| Formula | Symmetry | System | experiment | Theory | Result |
|---|---|---|---|---|---|
| O2 Rb2 Sn1 | #19 | - | volume 24.10 Å³/atom (diffraction) | r2SCAN | volume 24.4 A^3/atom |
| CrTiSbO6 | P42nm | - | - | HSE06 | E_f -2.28 eV per atom |
| 1H-CaAlSi | - | - | - | r2SCAN | E_f -0.45 eV per atom |
| TlIn26P27 | F-43m | - | - | r2SCAN | electronic contribution to the dielectric constant from r2SCAN 9.84 |
| margarosanite (Ca₂PbSi₃O₉) | - | - | - | r2SCAN+rVV10 | electron DOS mass 1.40 m_0; density of states effective mass of holes m_dh 8.10 m_0; smallest splitting between the lowest and next conduction bands near the conduction band minimum 0.39 eV; m*_e along the lightest axis 0.61 m_0; largest principal value of the conduction-band effective mass tensor 3.91 m_0; energy separation between the CBM and the opposite-spin conduction band edge 0.00 eV |
| Ti2Cu3 | P4/nmm | - | - | r2SCAN | Wulff shape elongation 1.09; ECS flatness 1; weighted surface energy of the Wulff shape 2.077 J/m²; energy of formation of a 5 nm nanocrystal 0.089 eV per atom; sphericity of the equilibrium crystal shape 0.94 |
| In1 Ir2 O6 | #11 | - | - | r2SCAN | G-modulus 83 GPa; Young's modulus 219 GPa |
| O4 Sn2 Ti1 | #135 | - | - | r2SCAN | electronic contribution to the dielectric constant from r2SCAN 6.48 |
| Co2Ta9S6 | P-62m | - | - | PBEsol | density 10.88 g/cm3; energy relative to the most stable decomposition products 6 meV/atom; D(E_F) 0.57 per eV per atom |
| NbW7 | P4/mmm | (312) surface | - | r2SCAN | γ_surf 3.63 J/m² |
| Nb14 S5 | #62 | (103) face | - | PBEsol | vacuum work function 3.88 eV |
| ordered In₀.₇₅Ga₀.₂₅N | #186 | - | - | r2SCAN | net magnetic moment μ 0.00 μB per atom |
| ordered GdIn₀.₁₂₅Al₀.₈₇₅O₃ | #2 | - | - | r2SCAN | maximum local moment m_max 6.86 μB; μ_0M_s 0.00 T; E(lowest non-FM order) − E(FM) -2 meV per magnetic atom |
| Ca4 O5 Zn1 | #166 | - | - | HSEsol | E_f -2.75 eV per atom |
| La1 Pt1 Sr1 | #59 | - | - | HSE06 | computed E_gap 0.00 eV |
| TiSnS3 | Pnma | - | - | r2SCAN+rVV10 | volume 21.5 A^3/atom |
| Ag7 Sn3 | #11 | compare: elements | - | RPBE | volume V from the Hammer–Hansen–Nørskov functional (RPBE) 20.85 A^3/atom; RPBE enthalpy of formation ΔH_f at 0 K 0.013 eV per atom |
| Cs2K2TeO5 | P42/mnm | - | - | r2SCAN | bulk modulus 41 GPa |
| Zr6Ni16Si7 | Fm-3m | - | - | r2SCAN | density 7.57 g/cm3; energy relative to the most stable decomposition products -89 meV/atom; E_coh per atom 5.66 eV per atom; D(E_F) 0.56 per eV per atom |
| Ga2 Ni4 Ti3 | #164 | - | - | r2SCAN | G-modulus 44 GPa; Young's modulus 121 GPa |
| Cu1 Ti1 V1 | #129 | - | - | r2SCAN | G-modulus 62 GPa; Young's modulus 160 GPa |
| Au3 Cd5 Sr2 | #72 | - | - | r2SCAN | computed E_gap 0.00 eV |
| Be2 Ce1 N1 Pt2 | #139 | - | - | PBEsol | net magnetic moment μ 0.16 μB per atom |
| γ-eucryptite (LiAlSiO4) | Pc | - | LiAlSiO4 (eucryptite): formation enthalpy -2115 kJ/mol, or -3.1315 eV/atom (298 K) | r2SCAN | E_f -3.01 eV per atom |